{"compound": "Mo2Co2NiSi4", "space_group": "P3m1, no. 156", "system": "(0001) biaxial strain, ε = +3%", "method": "GGA-PBE", "remark": "doubtful: the k-mesh, or the interpolation on it, may be too coarse", "density of states within about 0.2 eV of the Fermi level [states/eV per atom]": 0.653}
{"compound": "D022 VNi3", "space_group": "I4/mmm, no. 139", "method": "WC", "density of states within about 0.2 eV of the Fermi level [states/eV per atom]": 0.697, "mean Fermi velocity [10⁵ m/s]": 2.630}
{"compound": "PtPdNi2Ge4", "space_group": "Pm, no. 6", "system": "(001) biaxial strain, ε = -2%", "method": "PET-OMat-S (machine-learned potential)", "volume [Å³ per atom]": 15}
{"compound": "LaScTa2O8", "space_group": "Cm", "system": "+0.75% uniaxial strain along [001]", "method": "GGA-PBEsol", "lattice constant a [Å]": 14.93, "lattice constant b [Å]": 3.889, "lattice constant c [Å]": 5.528, "density [g/cm³]": 6.988, "mean distance to the nearest neighbour [Å]": 1.981, "shortest distance from Ta to its first shell of neighbours [Å]": 1.836}
{"compound": "CdZn4STe4", "space_group": "Imm2, no. 44", "method": "Stillinger-Weber (force field)", "volume [Å³ per atom]": 28}
{"compound": "Ti6PtPd", "space_group": "P4/mmm, no. 123", "method": "GGA-PBE", "volume [Å³ per atom]": 16}
{"compound": "MnFe2", "space_group": "P-3m1, no. 164", "system": "(0001) biaxial strain, ε = -0.75%", "method": "LDA", "net magnetic moment [μB per atom]": 1.6}
{"compound": "ordered Ga0.5Al0.5P", "space_group": "P-4m2, no. 115", "method": "rev-vdW-DF2", "volume [Å³ per atom]": 21}
{"compound": "tin (Sn)", "space_group": "Fd-3m, no. 227", "system": "at a pressure of 8 GPa", "method": "HSE06@PBE", "remark": "doubtful: the step to a band edge, which was taken from another method's bands, may not hold here", "calculated band gap [eV]": 0.7, "expt.": "Sn (α, Fd-3m) at ambient pressure: band gap = 0.0 eV (300 K)"}
{"compound": "zinc germanium nitride (ZnGeN2)", "space_group": "Ima2, no. 46", "system": "at a pressure of 15 GPa", "method": "r²SCAN", "volume [Å³ per atom]": 11, "expt.": "ZnGeN2 (Pna21) at ambient pressure: volume = 11.40 Å³/atom (diffraction)"}
{"compound": "Sn3HfF10", "space_group": "Pmmm, no. 47", "method": "BLYP", "mean electron effective mass [electron masses]": 0.45}
{"compound": "ZrNb7N8", "space_group": "C2/m, no. 12", "system": "(010) biaxial strain, ε = +1%", "method": "r²SCAN", "density of states within about 0.4 eV of the Fermi level [states/eV per atom]": 0.362}